As measured, ZnTe (zinc blende, F-43m) at ambient pressure has a band gap of 2.25 eV. ZnTe (F-43m) (at 4 GPa) was studied in DFT-HSE06, where its calculated smallest direct gap equals 2.603 eV. trigonal ZrTiS₄ (P3̄m1) (-0.75% biaxial strain in the (0001) plane) was studied in r2SCAN+rVV10, where its calculated smallest direct gap equals 0.691 eV. Within DFT-HSE06, rhombohedral CdZn₃Se₃Te (R3m) is found to have a calculated smallest direct gap of 1.428 eV and a hole mass (harmonic mean over directions) of 0.292 m_e. orthorhombic Li₂GeSe₃ (Imm2) was studied in DFT-HSE06, where its calculated smallest direct gap equals 1.591 eV and its hole mass (harmonic mean over directions) equals 0.896 m_e. Within DFT-HSE06, monoclinic Tl₂HSeBr (P2₁/m) is found to have a calculated smallest direct gap of 2.313 eV. Within DFT (LDA), Ga5P2As2Sb (I-4m2) is found to have a calculated smallest direct gap of 0.317 eV. monoclinic Rb₂Ag₂ThO₄ (C2/m) (on the lattice of Rb2Na2ThO4) was studied in AM05, where its calculated smallest direct gap equals 1.613 eV. Within optB88-vdW, hexagonal SrCuAs (P6₃/mmc) (remark: doubtful: the gap is so narrow that the bands may be crossed or inverted) is found to have a calculated smallest direct gap of 0.049 eV. Within DFT-HSE06, LiMgAlO3 (Imm2) is found to have a calculated smallest direct gap of 7.091 eV. Experimentally, BAs (zinc blende, F-43m) at ambient pressure has a smallest direct gap of 4.12 eV (300 K, spectroscopic ellipsometry). wurtzite BAs (at 16 GPa) was studied in DFT-HSE06, where its calculated smallest direct gap equals 3.540 eV. trigonal SnSi₅ (P3m1) (+1.5% biaxial strain in the (0001) plane) was studied in DFT (LDA), where its calculated smallest direct gap equals 0.279 eV. ZnHg3Se4 (Amm2) was studied in mBJ, where its calculated smallest direct gap equals 0.497 eV. When unstrained SnBr2 (Pnma) is measured, the band gap is 3.4 eV (powder, 300 K, diffuse reflectance). Within rVV10, monoclinic SnBr₂ (C2/m) (-1.5% uniaxial strain along [100]) is found to have a calculated smallest direct gap of 1.940 eV. tetragonal LiBeP (P4/nmm) (+1.5% uniaxial strain along [001], other dimensions held) was studied in DFT (LDA), where its calculated smallest direct gap equals 1.712 eV. trigonal HfTi₃Ge₂C₆ (P3m1) (on the lattice of HfTi3Si2C6) was studied in DFT (LDA), where its calculated smallest direct gap equals 0.895 eV. Within DFT-HSE06, tetragonal Ga₂Te₃ (I4₁md) (-0.75% biaxial strain in the (001) plane) is found to have a calculated smallest direct gap of 1.815 eV. hexagonal Mg₃ZnO₄ (P6̄m2) (+2% uniaxial strain along [11-20]) was studied in vdW-DF-cx, where its calculated smallest direct gap equals 2.688 eV. tetragonal Cs₄RbCuO₂Te (P4/mmm) was studied in DFT-HSE06, where its calculated smallest direct gap equals 1.976 eV. Within DFT-HSE06, orthorhombic Sr₂TiO₄ (Pbam) is found to have a calculated smallest direct gap of 4.269 eV. orthorhombic Br₃F (Cmc2₁) was studied in DD-r2SCANH, where its calculated smallest direct gap equals 4.262 eV. triclinic SrCuAgGeS₃Se (P1) (at 8 GPa) was studied in HISS (remark: doubtful: this method may have relaxed the cell to another structure than the given one), where its calculated smallest direct gap equals 2.102 eV. Na2TiO3 (C2/c) was studied in DD-RSH-CAM, where its calculated smallest direct gap equals 7.801 eV. Within DD-RSH-CAM, monoclinic Sn₂ZrF₈ (C2/m) is found to have a calculated smallest direct gap of 6.877 eV. Te2SeSO8 (Cm) (+1% biaxial strain in the (010) plane) was studied in DFT-PBEsol, where its calculated smallest direct gap equals 2.982 eV.